Calculated properties

formula & space group & case & experiment & method & remark & result \\
\hline
Ba$_2$AgP & R3m & - & - & GGA-PBEsol & doubtful & harmonic average of the effective mass of holes over crystal directions 0.900 mₑ \\
Hg$_2$Pb$_2$TeSe$_3$ & Fmm2 & - & - & DFT-LDA & doubtful: it includes the strain energy of another functional's geometry & mixing enthalpy with respect to P-4m2 HgPbSe$_2$ and P-4m2 HgPbTe$_2$ -2.379 meV per atom \\
Ga$_3$AsSb$_2$ & Cmc2$_1$ & - & - & TASK & - & calculated bandgap energy 0.56 eV \\
PuCl3 & P63/m & +4.5% biaxial strain in the (0001) plane & - & r²SCAN & doubtful & calculated bandgap energy 0.00 eV \\
Pb$_4$SSe$_2$Te & R3m & - & - & MS1 & doubtful & CBM effective mass 0.14 mₑ \\
Ca$_2$LaAlN & P4/mmm & - & - & GGA-PBEsol & - & ρλ perpendicular to the c-axis 17.65 10⁻¹⁶ Ω m²; ρλ along the c-axis 17.58 10⁻¹⁶ Ω m²; Voigt-Reuss-Hill Poisson ratio ν$_{VRH}$ 0.240; longitudinal wave speed c$_L$ in a polycrystal 5.437 km/s; transverse wave speed c$_T$ in a polycrystalline solid 3.181 km/s; Debye temperature Θ$_D$ from the average sound velocity 366.0 K \\
ZnTlAlSe$_3$Te & P1 & - & - & B3LYP & - & softest optical mode frequency at q = 0 (negative if unstable) 58.79 cm⁻¹ \\
WMoSe$_2$S$_2$ & P1 & - & - & GFN1-xTB (tight binding) & doubtful: it relaxed to a cell whose proportions differ from the given one's by over 8% & mean atomic volume 18.1 Å³/atom \\
alpha-gallium nitride & - & - & volume = 11.52 Å³/atom (diffraction) & GFN1-xTB (tight binding) & - & mean atomic volume 13.0 Å³/atom \\
Sr2AuN & R-3m & - & - & PET-MAD-S 1.6 (machine-learned potential) & - & formation enthalpy -0.74 eV/atom \\
B19 VPt & - & under uniaxial strain of +0.8% in the [010] direction & - & GGA-PBEsol & without LO-TO splitting & highest-frequency Γ mode without LO–TO splitting 264 cm⁻¹ \\
LaAgSn & P6$_3$mc & - & - & HSE & - & calculated bandgap energy 0.00 eV \\
SrZrPd$_2$ & P4/mmm & (001)-plane biaxial strain: -1% & - & rev-vdW-DF2 & - & mean atomic volume 21.9 Å³/atom \\
HfAgZn2 & Fm-3m & - & - & HSE & - & bulk elastic modulus 106 GPa \\
CsCl-type cobalt monosilicide & Pm-3m & (001)-plane biaxial strain: -1.5% & unstrained CoSi (B20 cubic, P213): highest zone-centre phonon = 423.4 cm⁻¹ (single crystal, 40 K, inelastic neutron scattering) & HSE & without LO-TO splitting & highest-frequency Γ mode without LO–TO splitting 292 cm⁻¹ \\
InGa3NAs3 & Pm & +3% biaxial strain in the (010) plane, other dimensions held & - & r2SCAN+D3(BJ) & - & electronic DOS in a window of about ±0.2 eV centered on the Fermi energy 0.045 states/eV per atom; E(ε) − E(0) 22.61 meV per atom; average in-plane normal stress (+ tensile, − compressive) 5.535 GPa \\
dinickel phosphide & I4/mcm & at a pressure of 8 GPa & Ni2P (P-62m) at ambient pressure: volume = 11.17 Å³/atom (diffraction) & GGA-PBEsol & - & mean atomic volume 10.6 Å³/atom \\
LuIn$_6$GaN$_8$ & P3m1 & - & - & r²SCAN & - & formation enthalpy -0.34 eV/atom \\
Mn$_3$FeRh$_2$ & P4/mmm & - & - & r2SCAN+SOC & - & calculated bandgap energy 0.00 eV \\
MoP2 & C2/m & +3% biaxial strain in the (001) plane & - & TASK & - & electronic DOS in a window of about ±0.2 eV centered on the Fermi energy 0.284 states/eV per atom \\
ferroelectric lithium niobate & R3c & - & formation enthalpy = -1342 kJ/mol (rhombohedral, powder, 298 K, oxide melt solution calorimetry with thermochemical cycle) & BLYP & doubtful: it includes the strain energy of another functional's geometry & formation enthalpy -2.64 eV/atom \\
La$_3$P$_2$O & Immm & - & - & GGA-PBEsol & - & softest optical mode frequency at q = 0 (negative if unstable) -88.27 cm⁻¹ \\
CaRhP & P-6m2 & - & - & r²SCAN & - & D$_{calc}$ 4.951 g/cm³; avg. NN distance r$_{NN}$ 2.570 Å; a-axis lattice constant 3.959 Å; unit-cell parameter c 4.299 Å; average of the 3 shortest interatomic distances from the Rh site 2.286 Å \\
C2Cl4S2 & P21/c & - & - & r2SCAN+D3(BJ) & - & mean atomic volume 21.9 Å³/atom \\